Q: What does DFT-LDA give for the orthorhombic Ga5P2Sb3(100) surface in Imm2 (thickness t = 8.3 Å)?
A: The electron affinity χ is 4.23 eV.

Q: What does MS1 give for the triclinic BaSr2CrF8(110) surface in P-1 (thickness t = 10.6 Å)?
A: The electron affinity χ is 1.67 eV.

Q: What does DFT (PBEsol) give for the trigonal BaRhBiO6(11-20) surface in P312 (thickness t = 8.1 Å)?
A: The electron affinity χ is 5.94 eV.

Task: estimate the r2SCAN+rVV10 result for a free-standing 2D crystal of orthorhombic CrAlSe3 in Cmc2_1 (layer count 1).
Answer: electron affinity χ 5.08 eV

Task: estimate the DFT-LDA result for the monoclinic Zn6S5Te(100) surface in C2 (thickness t = 17.4 Å).
Answer: electron affinity χ 4.25 eV

Q: What does r2SCAN meta-GGA give for the rhombohedral ZnO(11-20) surface in R3m (thickness t = 4.8 Å)?
A: The electron affinity χ is 4.09 eV.
As measured, ZnO (P63mc) has an electron affinity of 4.38 eV ((11-20) face).

Q: What does r2SCAN+D3(BJ) give for a free-standing 2D crystal of monoclinic In5GaSe3S3 in Cm (layer count 1)?
A: The electron affinity χ is 4.28 eV.

Task: estimate the r2SCAN meta-GGA result for the rhombohedral YGaSe2(11-20) surface in R-3m (thickness t = 8.1 Å).
Answer: electron affinity χ 3.00 eV

Q: What does HISS give for a free-standing 2D crystal of monoclinic ZrSnS4 in P2_1/m (layer count 2)?
A: The electron affinity χ is 5.18 eV.

Q: What does r2SCAN+D3(BJ)-ATM give for the monoclinic Lu2O3(100) surface (thickness t = 4.5 Å)?
A: The electron affinity χ is 2.06 eV.
When Lu2O3 (Ia-3) is measured, the electron affinity is 2 eV.

Q: What does HISS give for a free-standing 2D crystal of SrThBr6?
A: The electron affinity χ is 3.46 eV.

Q: What does GAM give for the monoclinic Cs2Pb2STe2(010) surface in C2/m (thickness t = 10.5 Å)?
A: The electron affinity χ is 2.15 eV.

Q: What does HISS give for the monoclinic CuAlSeTe(010) surface in Cc (thickness t = 4.1 Å)?
A: The electron affinity χ is 2.98 eV.

Task: estimate the r2SCAN+rVV10 result for a free-standing 2D crystal of rhombohedral SiC in R3m (layer count 1).
Answer: electron affinity χ 2.34 eV
When SiC (4H, P63mc) is measured, the electron affinity is 3.4 eV.

Q: What does HSE06 hybrid DFT give for the trigonal InBP2(11-20) surface in P3m1 (thickness t = 3.6 Å)?
A: The electron affinity χ is 4.03 eV.

Q: What does TASK give for the orthorhombic SrMgSi(100) surface in Pnma (thickness t = 7.7 Å)?
A: The electron affinity χ is 2.30 eV.

Q: What does r2SCAN meta-GGA give for the rhombohedral FrKI2(11-20) surface in R-3m (thickness t = 13.0 Å)?
A: The electron affinity χ is 1.49 eV.

Q: What does DFT-LDA give for the alpha-CsReO4(001) surface in I4_1/amd (thickness t = 14.7 Å)?
A: The electron affinity χ is 3.50 eV.

Q: What does DFT (PBEsol) give for a (110) slab of Cs2In2As2S (with a thickness of about 12 Å, orientation given in the ordered crystal's own axes)?
A: The electron affinity χ is 2.39 eV.

Task: estimate the HSE06 hybrid DFT result for the (100) surface of CdHg4STe4 in Imm2 (9.0 Å film).
Answer: electron affinity χ 4.11 eV

Task: estimate the DFT-LDA result for the orthorhombic LaSeCl(100) surface in Pnma (thickness t = 11.3 Å).
Answer: electron affinity χ 4.75 eV

Task: estimate the r2SCAN+rVV10 result for the rhombohedral CoRhF6(11-20) surface in R-3 (thickness t = 12.4 Å).
Answer: electron affinity χ 7.64 eV

Q: What does HSE12 give for the orthorhombic Sc2InAl2N5(010) surface in Imm2 (thickness t = 6.6 Å)?
A: The electron affinity χ is 1.75 eV.

Q: What does DFT (PBEsol) give for the monoclinic InAlTe3(001) surface in P2_1/c (thickness t = 11.1 Å)?
A: The electron affinity χ is 4.29 eV.